{"formula": "C4Ge2Si3Sn3", "sg": "P3m1", "case": "P = 1 GPa", "xc": "CHGNet 0.3.0 (machine-learned potential)", "volume [Å³ per atom]": 16.2}
{"formula": "Ni4Pt4Cu", "sg": "I4/mmm", "case": "-3% biaxial strain in the (110) plane", "xc": "PBEsol", "volume [Å³ per atom]": 12.5}
{"formula": "caesium hexafluoroiridate(IV) (Cs2IrF6)", "sg": "Fm-3m", "xc": "SevenNet-0 (machine-learned potential)", "volume [Å³ per atom]": 21.5, "measured": "Cs2IrF6 (P-3m1): volume 18.78 Å³/atom (296 K, diffraction)"}
{"formula": "La3B2C2N2", "sg": "C2/m", "case": "+0.5% biaxial strain in the (100) plane", "xc": "CHGNet 0.3.0 (machine-learned potential)", "volume [Å³ per atom]": 16.2}
{"formula": "Al2CLa2Ru2", "sg": "C2/m", "xc": "PBEsol", "volume [Å³ per atom]": 19.5}
{"formula": "cobalt(II) niobate (CoNb2O6)", "sg": "P42/mnm", "xc": "r2SCAN", "volume [Å³ per atom]": 11.4, "measured": "CoNb2O6 (Pbcn): volume 11.32 Å³/atom (diffraction)"}
{"formula": "Ba2O9SrTi3", "sg": "Amm2", "case": "(010) biaxial strain, ε = -4.5%", "xc": "MACE-MPA-0 (machine-learned potential)", "volume [Å³ per atom]": 12.2}
{"formula": "full-Heusler ZrCo2Ga", "sg": "Fm-3m", "case": "-2% biaxial strain in the (001) plane", "xc": "PET-OMat-S (machine-learned potential)", "volume [Å³ per atom]": 13.7}
{"formula": "Sn2WSe4Te2", "sg": "P3m1", "xc": "r2SCAN+rVV10", "volume [Å³ per atom]": 26.5}
{"formula": "FePdNi", "sg": "I4mm", "xc": "MACE-MPA-0 (machine-learned potential)", "volume [Å³ per atom]": 13.0}
{"formula": "Ir2Si2U", "sg": "P4/nmm", "xc": "MACE-MPA-0 (machine-learned potential)", "remark": "not the ground state", "volume [Å³ per atom]": 16.8, "measured": "volume 16.25 Å³/atom (diffraction)"}
{"formula": "ditantalum silicide (Ta2Si)", "sg": "I4/mcm", "case": "ε_[110] = +2.4%, uniaxial", "xc": "r2SCAN", "volume [Å³ per atom]": 16.2}
{"formula": "C5NbZr5", "sg": "C2/m", "case": "ε_[001] = +1.5%, uniaxial", "xc": "r2SCAN+D3(BJ)-ATM", "volume [Å³ per atom]": 13.9}
{"formula": "MgCo2BiO6", "sg": "R3", "case": "at 12 GPa", "xc": "PET-OMat-S (machine-learned potential)", "volume [Å³ per atom]": 9.7}
{"formula": "Au4MgScZn2", "sg": "R-3m", "case": "R-3m-ordered, unlike-pair fraction 100%", "xc": "MACE-MPA-0 (machine-learned potential)", "volume [Å³ per atom]": 17.4}
{"formula": "Al2BGaP4", "sg": "Imm2", "xc": "r2SCAN", "volume [Å³ per atom]": 18.4}
{"formula": "rutile SnO2", "sg": "P42/mnm", "xc": "PBEsol", "volume [Å³ per atom]": 12.1, "measured": "volume 11.91 Å³/atom (diffraction)"}
{"formula": "C4Ga8S2SeTe", "sg": "Imm2", "xc": "PET-OMAD-S (machine-learned potential)", "volume [Å³ per atom]": 14.2}
{"formula": "As5Hf2PY4", "sg": "Cm", "case": "ε_[010] = +2.4%, uniaxial", "xc": "PBEsol", "volume [Å³ per atom]": 21.9}
{"formula": "Bi2GeO5", "sg": "Cmc21", "case": "+2% biaxial strain in the (100) plane", "xc": "PBEsol", "volume [Å³ per atom]": 14.8, "measured": "unstrained Bi2GeO5 (Cmc21): volume 14.46 Å³/atom (diffraction)"}
{"formula": "GaRh3", "sg": "I4/mmm", "xc": "r2SCAN", "volume [Å³ per atom]": 13.8}
{"formula": "PoZr", "sg": "P63/mmc", "xc": "r2SCAN", "volume [Å³ per atom]": 26.2, "measured": "volume 24.30 Å³/atom (diffraction)"}
{"formula": "SrTe3", "sg": "P-421m", "case": "P = 1 GPa", "xc": "HSE06", "volume [Å³ per atom]": 32.2}
{"formula": "AuCoIr2Y2", "sg": "C2/m", "xc": "r2SCAN", "volume [Å³ per atom]": 18.0}
{"formula": "Al3Cu4PtRu2", "sg": "P3m1", "xc": "PBEsol", "volume [Å³ per atom]": 14.6}
{"formula": "Ag3Hf5", "sg": "P4/mmm", "xc": "PET-OMat-S (machine-learned potential)", "volume [Å³ per atom]": 20.5}
{"formula": "B2Os3Y", "sg": "P6/mmm", "xc": "MACE-MPA-0 (machine-learned potential)", "volume [Å³ per atom]": 13.5}
{"formula": "Ga5Mn2", "sg": "P4/mbm", "case": "(110) biaxial strain, ε = +3.6%", "xc": "MACE-MPA-0 (machine-learned potential)", "volume [Å³ per atom]": 15.9, "measured": "unstrained Ga5Mn2 (P4/mbm): volume 15.19 Å³/atom (293 K, diffraction)"}
{"formula": "Nb10Ta", "sg": "C2/m", "case": "P = 15 GPa", "xc": "PET-OMat-S (machine-learned potential)", "volume [Å³ per atom]": 17.0}
{"formula": "AgCoRu6", "sg": "Pm-3", "xc": "r2SCAN", "volume [Å³ per atom]": 14.0}
{"formula": "Ag2MgSiTe4", "sg": "I-42m", "case": "ε_[110] = -1%, uniaxial", "xc": "PET-OMAD-S (machine-learned potential)", "volume [Å³ per atom]": 30.5}
{"formula": "NiAs-type aluminium arsenide", "case": "(0001) biaxial strain, ε = -2%", "xc": "mBEEF", "volume [Å³ per atom]": 17.4, "measured": "unstrained AlAs (F-43m): volume 22.67 Å³/atom (diffraction)"}